Compound; Symmetry; Case; expt.; Functional; Remark; Result
rocksalt AgI; -; -; AgI (P63mc): highest zone-centre phonon = 112 cm⁻¹ (nanostructure, Raman scattering); PBE+rVV10L; without LO-TO splitting; highest optical phonon frequency at Γ 62 cm⁻¹
Mg4S2SeTe; P3m1, no. 156; -; -; DFT (LDA); -; volume 25.7 Å³/atom
Sn3Ge2C; P3m1; -3.6% biaxial strain in the (0001) plane; -; DFT-r2SCAN; -; N(E) within ~0.2 eV of EF 0.274 states/eV per atom
Ti4V2CN; P-3m1, no. 164; -; -; PET-OMat-S (machine-learned potential); without LO-TO splitting; highest optical phonon frequency at Γ 631 cm⁻¹
SnSi3; P3m1; on the lattice of GeSi3; -; GFN1-xTB (tight binding); -; frequency of the lowest Γ-point optical mode (negative values denote imaginary frequencies) 17.43 cm⁻¹
In2GaAlO6; P-6m2, no. 187; -1% (11-20) biaxial strain; -; rSCAN; doubtful; reciprocal of the direction-averaged inverse hole effective mass 1.859 m_0
GaInN2; P3m1, no. 156; -; -; DFT-PBE; doubtful: the gap is so narrow that the bands may be inverted; average electron effective mass 0.04 m_0
Al4PbSi; R3m, no. 160; -; -; r2SCAN+rVV10; doubtful: it includes the strain energy of another functional's geometry; formation enthalpy 0.33 eV atom⁻¹